First-principles data

revPBE gives trigonal Ni₃AuIn₂ in P3̄m1 (remark: doubtful: it includes the strain energy of another functional's geometry) a formation energy per atom of -0.09 eV per atom. DFT-LDA gives rhombohedral In₄GaAs₅ in R3m (remark: doubtful: it includes the strain energy of another functional's geometry) a formation energy per atom of -0.20 eV per atom. DFT (PBEsol) predicts that rhombohedral KLiTa₂O₆ in R32 has a formation energy per atom of -2.71 eV per atom. DFT (r2SCAN) gives tetragonal YTaO₄ in P4̄m2 a formation energy per atom of -3.33 eV per atom. As measured, YTaO4 (M' monoclinic, P2/c) has a formation enthalpy of -3.571 eV/atom (powder, 298 K, oxide melt solution calorimetry with literature oxide enthalpies). DFT (PBE) predicts that a 2D form of As₂Sb₂SeTe₅ has a formation energy per atom of -0.08 eV per atom. PET-MAD-S 1.6 (machine-learned potential) gives trigonal PbZnSSe in P3m1 a formation energy per atom of -0.65 eV per atom. PET-MAD-S 1.6 (machine-learned potential) gives trigonal CdZnSeTe in P3m1 a formation energy per atom of -0.69 eV per atom. DFT (PBE) predicts that orthorhombic AgAsF₄ in Cmmm (remark: doubtful: it includes the strain energy of another functional's geometry) has a formation energy per atom of -1.61 eV per atom. DFT (PBE) gives monoclinic PtCoSi₂ in P2₁ a formation energy per atom of -0.43 eV per atom. PET-OMat-S (machine-learned potential) predicts that monoclinic PbSiGe₂ in P2 has a formation energy per atom of 0.36 eV per atom. DFT (PBE) predicts that CdHg4Te5 in R3m has a formation energy per atom of -0.34 eV per atom. DFT (PBE) predicts that Na2PtI6 in Fm-3m has a formation energy per atom of -0.68 eV per atom. revPBE gives Mn2Fe5Pt in Amm2 (remark: doubtful: it includes the strain energy of another functional's geometry) a formation energy per atom of 0.08 eV per atom. DFT (PBE) predicts that hexagonal Co₄AlGe in P6̄m2 has a formation energy per atom of -0.13 eV per atom. SevenNet-l3i5 (machine-learned potential) predicts that hexagonal Cu₂VN₂Br in P6̄m2 has a formation energy per atom of 0.02 eV per atom. DFT (PBE) gives Li2TaNbO6 in C2 a formation energy per atom of -2.63 eV per atom.